Computed values

According to DFT-r2SCAN, FeCo4Ga5 (space group R-3m) has a net spin moment of 0.00 Bohr magnetons per atom.
According to DFT-r2SCAN, MoS₂ (space group P6₃/mmc, hexagonal) has a bulk elastic modulus of 42 GPa. When MoS2 (P63/mmc) is measured, the bulk modulus is 53.4 GPa (powder, energy-dispersive synchrotron XRD in a diamond anvil cell).
According to HSEsol, Sr8CaHg7S16 (space group P-1) has a net spin moment of 0.00 Bohr magnetons per atom.
At the DFT-PBEsol level, ZrTaSb (space group I4/mmm, tetragonal) shows a bulk elastic modulus of 145 GPa.